First-principles data

Crystal  Space group  System  Method  Remark  Result  experiment
Ge2Bi2O5  P-3m1  -  r²SCAN+rVV10  -  DOS within ~0.2 eV of EF 0.104 states/eV per atom  -
CsRb5Au2C8N8  P1  -  r2SCAN  -  theoretical density 3.521 g/cc; average nearest-neighbour interatomic distance 1.705 Å; lattice constant a 8.400 Å; unit cell dimension b 8.533 Å; length of lattice vector c 8.565 Å; mean separation ⟨d⟩ between cesium and its 10 closest neighbors 3.381 Å  -
CuAl5  Pmmm  -  EAM (force field)  without LO-TO splitting  highest Γ-point phonon frequency 291 cm⁻¹  -
LuNbO4  P4/nbm  -  r²SCAN+D3(BJ)-ATM  without LO-TO splitting  highest Γ-point phonon frequency 789 cm⁻¹  -
Ca2SnSe3  P-3m1  -  r2SCAN  -  ΔEf -1.65 eV atom⁻¹  -
ordered Ge0.5Si0.5O2  I4_1md  +1% uniaxial strain parallel to [110]  evGW@r²SCAN  -  theoretical VBM–CBM gap 6.68 eV  -
CdPd5As  P4/mmm  -  r2SCAN  -  average volume per atom 16.1 Å3/atom  -
TaSi  Pnma  -  OFR2  -  average volume per atom 15.1 Å3/atom  -
CdSnZn2Te4  I-4  -  PET-OMat-S (machine-learned potential)  doubtful: the cell is unstable against strain in DFT  K0 34 GPa  -
ordered Cd0.5Zn0.5Te  Pmm2  (001) in-plane biaxial strain of +1%  LDA  -  average volume per atom 30.6 Å3/atom  -
TaMo3Au2  Amm2  -  HISS  -  average volume per atom 16.2 Å3/atom  -
RhPtAl2  Pmmm  -  HSE06  -  DOS within ~0.2 eV of EF 0.219 states/eV per atom; average band velocity magnitude at EF 9.401 10⁵ m/s  -
NiRh2  Immm  -  MACE-MPA-0 (machine-learned potential)  -  average volume per atom 13.3 Å3/atom  -
MgSc2Pd3  P4/mmm  at 10 GPa  r2SCAN  doubtful  DOS within ~0.2 eV of EF 0.440 states/eV per atom  -
Ca5MgTe6  P31m  -  r2SCAN  -  average κL at 300 K 2.638 W/(m K); in-plane (⊥ c) lattice thermal conductivity at 300 K 1.738 W/(m K); lattice thermal conductivity parallel to c (300 K) 4.437 W/(m K); lattice thermal conductivity (κxx + κyy + κzz)/3 at 300 K with one isotope per element 2.667 W/(m K)  -
wurtzite magnesium telluride  -  -2% uniaxial strain parallel to [11-20]  DD-PBE0  -  theoretical direct gap Eg,dir 3.622 eV  unstrained MgTe (β, wurtzite, P63mc): band gap = 3.49 eV (direct)
ordered PSeBr0.75Cl0.25  Cm  -  HSE06+D3(BJ)  -  theoretical VBM–CBM gap 1.29 eV  -
Al3P2As  C222  -  GFN1-xTB (tight binding)  -  K0 69 GPa  -
magnesium gallium selenide  R-3m  -  r²SCAN+D3(BJ)  -  conduction-band effective mass 0.14 mₑ  -
TiSSe  P-3m1  -  rVV10  -  theoretical VBM–CBM gap 0.00 eV  -
TlLaSTe  R3m  -  HSE06  -  theoretical VBM–CBM gap 2.11 eV  -
4H-zinc sulfide  -  -  r2SCAN  -  lattice constant a 3.808 Å; length of lattice vector c 12.47 Å; theoretical density 4.133 g/cc; average nearest-neighbour interatomic distance 2.333 Å; shortest S–neighbor distance in the first coordination shell 2.333 Å; longest S–X distance (X = first-shell neighbor) 2.338 Å  a = 3.82, c = 12.48 Å (4H); ZnS (phase not stated): density = 4.09 g/cm³ (Irtran 2)
Cd3Hg2Te5  R3m  -  SCAN0  -  theoretical direct gap Eg,dir 1.173 eV  -
Mg2SnTe3  Immm  -  PBEsol  without LO-TO splitting  highest Γ-point phonon frequency 207 cm⁻¹  -
AlLa  Pm-3m  -  HSE03  -  average volume per atom 27.5 Å3/atom  -
K2WO4  Fd-3m  -  r2SCAN  -  theoretical density 4.384 g/cc; average nearest-neighbour interatomic distance 2.058 Å; lattice constant a 9.960 Å; average distance from the K site to its 6 nearest neighbors 2.715 Å  K2WO4 (monoclinic, C2/m): density = 4.208 g/cm³
K2ZnCdSTe2  Cm  -  PBEsol  -  ΔEf -0.78 eV atom⁻¹  -
ZnGa2O4  Imma  -  PBEsol  -  isotropic shear modulus μ (Hill approximation) 80.15 GPa; Hill-averaged Young's modulus 211.4 GPa; polycrystalline Poisson's ratio ν (Hill average) 0.319; vL (polycrystal) 6.979 km s⁻¹; polycrystalline shear wave velocity 3.598 km s⁻¹  ZnGa2O4 (Fd-3m): Young's modulus = 227 GPa (polycrystal)
TiPtO4  I4_1md  -  vdW-DF-C09  doubtful: it includes the strain energy of another functional's geometry  ΔEf -2.11 eV atom⁻¹  -
BeCdZn2Te4  R3m  -  r²SCAN+D3(BJ)-ATM+SOC  -  ΔEf -0.46 eV atom⁻¹  -
ZnBiI  Cmcm  -  rVV10  -  average volume per atom 36.9 Å3/atom  -
Co4AlGa2Ge  Pmmm  -  PBEsol+SOC  -  DOS within ~0.4 eV of EF 0.578 states/eV per atom; highest spin moment of any atom 0.447 μB; largest absolute orbital contribution to an atom's magnetic moment 0.021 μB  -